Simulation summary

Hf2ZrTiSi4 (space group Pm) (-0.8% biaxial strain in the (010) plane) was studied in DFT (r2SCAN), where its cell length a equals 5.157 Å, its unit-cell parameter b equals 3.762 Å, its lattice parameter c equals 6.776 Å, its ρ equals 7.686 g/cm3, its ⟨d_NN⟩ equals 2.551 Å and its shortest bond length from Si to its first coordination sphere equals 2.428 Å. Al3Ga2Sb5 (space group No. 44) (ε_biax = -0.75% in the (100) plane) was studied in DFT (r2SCAN), where its cell length a equals 4.383 Å, its unit-cell parameter b equals 21.63 Å, its lattice parameter c equals 6.113 Å, its ρ equals 4.753 g/cm3, its ⟨d_NN⟩ equals 2.652 Å and its shortest bond length from Ga to its first coordination sphere equals 2.643 Å. V3NbO8 (space group No. 10) was studied in DFT (PBEsol), where its cell length a equals 4.605 Å, its unit-cell parameter b equals 2.909 Å, its lattice parameter c equals 9.197 Å, its ρ equals 5.037 g/cm3, its ⟨d_NN⟩ equals 1.910 Å and its cell angle beta (conventional cell) equals 90.62 degrees. Within DFT (PBE), Ba2SrPBi (space group No. 123) is found to have a cell length a of 4.497 Å, a lattice parameter c of 9.719 Å, a ρ of 5.088 g/cm3 and a ⟨d_NN⟩ of 3.226 Å. Within r²SCAN+D3(BJ), TiSiP2I2 (space group No. 6) (at 2 gigapascals) is found to have a cell length a of 6.122 Å, a unit-cell parameter b of 3.523 Å, a lattice parameter c of 6.685 Å, a ρ of 4.512 g/cm3, a ⟨d_NN⟩ of 2.451 Å and a shortest bond length from Ti to its first coordination sphere of 2.439 Å. Measurements on ScN (Fm-3m) find a = 4.44 Å (diffraction) and a density of 4.21 g/cm³ (B1). B1 scandium mononitride was studied in DFT (PBE), where its cell length a equals 4.518 Å, its ρ equals 4.247 g/cm3, its ⟨d_NN⟩ equals 2.259 Å, its shortest bond length from N to its first coordination sphere equals 2.259 Å and its d_max from N to its first coordination shell equals 2.259 Å. Within PBE+D3(BJ), TaNb3S8 (space group P2/m) (+2% biaxial strain in the (001) plane) is found to have a cell length a of 5.869 Å, a unit-cell parameter b of 3.392 Å, a lattice parameter c of 11.95 Å, a ρ of 5.070 g/cm3, a ⟨d_NN⟩ of 2.475 Å and a shortest bond length from S to its first coordination sphere of 2.469 Å. In the lab, unstrained WSi2 (CrSi2 type (C40), P6222) shows a density of 10.12 g/cm³ (X-ray density). In the lab, unstrained WSi2 (CrSi2 type, hexagonal, P6222) shows a = 4.614, c = 6.414 Å (300 K). Within DFT (PBE), hexagonal tungsten disilicide (space group No. 180) (ε_biax = +2.4% in the (0001) plane) is found to have a cell length a of 4.726 Å, a lattice parameter c of 6.541 Å, a ρ of 9.451 g/cm3, a ⟨d_NN⟩ of 2.565 Å, a shortest bond length from W to its first coordination sphere of 2.579 Å and a d_max from W to its first coordination shell of 2.756 Å. Within PBE+D3(BJ), In2SeS (space group P-6m2) is found to have a cell length a of 3.946 Å, a lattice parameter c of 16.28 Å, a ρ of 5.154 g/cm3 and a ⟨d_NN⟩ of 2.592 Å. Within DFT (PBEsol), CaZn2 (space group P6/mmm) (at 3 GPa) is found to have a cell length a of 4.371 Å, a lattice parameter c of 3.550 Å, a ρ of 4.830 g/cm3, a ⟨d_NN⟩ of 2.711 Å and a mean bond length between the Ca site and its 14 nearest neighbours of 3.152 Å. Within DFT (PBEsol), Ga4InAs5 (space group No. 119) is found to have a cell length a of 4.060 Å, a lattice parameter c of 28.79 Å, a ρ of 5.375 g/cm3, a ⟨d_NN⟩ of 2.475 Å, a shortest bond length from In to its first coordination sphere of 2.600 Å and a d_max from In to its first coordination shell of 2.600 Å. Ni2HoGeC (space group No. 63) was studied in DFT (PBE), where its cell length a equals 3.699 Å, its unit-cell parameter b equals 11.04 Å and its lattice parameter c equals 6.787 Å. Within DFT (PBE), V3Al3N8 (space group No. 166) (ε_biax = -4.5% in the (0001) plane) is found to have a cell length a of 5.554 Å, a lattice parameter c of 14.65 Å, a ρ of 4.403 g/cm3, a ⟨d_NN⟩ of 1.848 Å, a shortest bond length from N to its first coordination sphere of 1.802 Å and a d_max from N to its first coordination shell of 2.007 Å. Within DFT (PBE), WIn2O6 (space group No. 136) (ε_biax = -1% in the (001) plane) is found to have a cell length a of 4.828 Å, a lattice parameter c of 9.716 Å, a ρ of 7.470 g/cm3, a ⟨d_NN⟩ of 1.979 Å, a shortest bond length from W to its first coordination sphere of 1.934 Å and a d_max from W to its first coordination shell of 1.935 Å. In experiments on unstrained RbCl (rock salt, Fm-3m), the density is 2.797 g/cm³ (300 K, X-ray density). Within DFT (PBE), CsCl-type rubidium chloride (ε_biax = +2% in the (111) plane) is found to have a cell length a of 4.029 Å, a ρ of 3.073 g/cm3, a ⟨d_NN⟩ of 3.399 Å, a shortest bond length from Cl to its first coordination sphere of 3.399 Å, a d_max from Cl to its first coordination shell of 3.519 Å and a perpendicular strain ε_⊥ along the (111) normal of -1.873 %. Nb2HfN3 (space group No. 164) (at 2.5 gigapascals) was studied in DFT (r2SCAN), where its cell length a equals 3.130 Å, its lattice parameter c equals 7.705 Å, its ρ equals 10.32 g/cm3, its ⟨d_NN⟩ equals 2.208 Å, its shortest bond length from Nb to its first coordination sphere equals 2.209 Å and its d_max from Nb to its first coordination shell equals 2.235 Å. Measurements on CrN (cubic, Fm-3m) find a density of 6.14 g/cm³ (theoretical density). Within DFT (PBEsol), CrN (space group I4/mmm) is found to have a cell length a of 2.884 Å, a lattice parameter c of 4.059 Å, a ρ of 6.492 g/cm3, a ⟨d_NN⟩ of 2.030 Å, a shortest bond length from Cr to its first coordination sphere of 2.030 Å and a d_max from Cr to its first coordination shell of 2.039 Å. InMnAgF6 (space group No. 150) was studied in PBE+U, where its cell length a equals 9.666 Å and its lattice parameter c equals 5.119 Å. Within DFT (PBE), Zn3Hg5S7Se (space group No. 156) (ε_biax = -1% in the (11-20) plane) is found to have a cell length a of 4.079 Å, a lattice parameter c of 27.00 Å, a ρ of 6.348 g/cm3, a ⟨d_NN⟩ of 2.476 Å, a shortest bond length from S to its first coordination sphere of 2.341 Å and a d_max from S to its first coordination shell of 2.571 Å. When unstrained TiN (Fm-3m) is measured, a = 4.23 Å. When unstrained TiN (face-centred cubic, Fm-3m) is measured, the density is 5.43 g/cm³. rock salt titanium mononitride (space group No. 225) (under uniaxial strain of +1% in the [111] direction) was studied in DFT (PBE), where its cell length a equals 4.256 Å, its ρ equals 5.330 g/cm3, its ⟨d_NN⟩ equals 2.128 Å, its shortest bond length from Ti to its first coordination sphere equals 2.128 Å, its d_max from Ti to its first coordination shell equals 2.128 Å and its avg. transverse strain ε_T equals -0.256 %. Ni2EuGe3 (space group No. 139) was studied in PBE+U, where its cell length a equals 4.186 Å and its lattice parameter c equals 24.29 Å. In experiments on unstrained LiPtF6 (R-3), a = 4.975 Å (single crystal, 100 K, single-crystal X-ray diffraction). Within DFT (PBE), LiPtF6 (space group R-3) (+1% uniaxial strain along [0001]) (remark: doubtful) is found to have a cell length a of 5.156 Å. Experiment gives YBaCuFeO5 (P4mm) a = 3.86, c = 7.64 Å. YBaCuFeO5 (space group P4mm) was studied in DFT (LDA), where its cell length a equals 3.818 Å, its lattice parameter c equals 7.361 Å, its ρ equals 6.586 g/cm3, its ⟨d_NN⟩ equals 2.039 Å, its shortest bond length from Fe to its first coordination sphere equals 1.834 Å and its d_max from Fe to its first coordination shell equals 1.937 Å. Within PBE+U, SnB2CrO6 (space group No. 2) is found to have a cell length a of 4.818 Å, a unit-cell parameter b of 4.830 Å and a lattice parameter c of 5.881 Å. Within DFT (PBEsol), Sc2InAl2N5 (space group R-3m) (+1% uniaxial strain along [0001]) is found to have a cell length a of 3.084 Å, a lattice parameter c of 37.93 Å, a ρ of 5.242 g/cm3, a ⟨d_NN⟩ of 2.162 Å, a shortest bond length from Sc to its first coordination sphere of 2.194 Å and a d_max from Sc to its first coordination shell of 2.219 Å. AlGa5P6 (space group No. 156) (ε_biax = +1% in the (0001) plane) was studied in DFT (PBE), where its cell length a equals 3.922 Å, its lattice parameter c equals 19.12 Å, its ρ equals 3.662 g/cm3, its ⟨d_NN⟩ equals 2.396 Å, its shortest bond length from Ga to its first coordination sphere equals 2.395 Å and its d_max from Ga to its first coordination shell equals 2.401 Å. Within PBE+U, CrAg2LiF6 (space group No. 14) is found to have a cell length a of 5.617 Å, a unit-cell parameter b of 5.638 Å, a lattice parameter c of 9.721 Å and a cell angle beta (conventional cell) of 125.2 degrees. Within PBE+D3(BJ), VMo3S8 (space group No. 187) (ε_biax = -3% in the (0001) plane) is found to have a cell length a of 3.052 Å, a lattice parameter c of 24.16 Å, a ρ of 5.072 g/cm3, a ⟨d_NN⟩ of 2.364 Å, a shortest bond length from V to its first coordination sphere of 2.319 Å and a d_max from V to its first coordination shell of 2.319 Å. Within DFT (PBEsol), Nb3AsP2 (space group Cm) (+1.5% biaxial strain in the (001) plane) is found to have a cell length a of 12.04 Å, a unit-cell parameter b of 3.406 Å, a lattice parameter c of 9.976 Å, a ρ of 7.039 g/cm3, a ⟨d_NN⟩ of 2.539 Å and a shortest bond length from As to its first coordination sphere of 2.601 Å. Within DFT (PBE), a 2D sheet of MoWTe4 is found to have a cell length a of 3.548 Å, a unit-cell parameter b of 6.145 Å, a ⟨d_NN⟩ of 2.731 Å and a thickness t measured between outermost atomic centres of 3.618 Å. Sn2In3Pt3 (space group No. 25) (ε_biax = +0.5% in the (100) plane) was studied in DFT (PBE) (remark: doubtful: the k-mesh, or the interpolation on it, may be too coarse), where its cell length a equals 3.012 Å, its unit-cell parameter b equals 8.668 Å, its lattice parameter c equals 7.124 Å, its ρ equals 10.42 g/cm3, its ⟨d_NN⟩ equals 2.798 Å and its shortest bond length from In to its first coordination sphere equals 2.781 Å. LiCd5O3F5 (space group R3m) was studied in DFT (PBEsol), where its cell length a equals 6.696 Å, its lattice parameter c equals 16.11 Å, its ρ equals 5.670 g/cm3 and its ⟨d_NN⟩ equals 2.146 Å.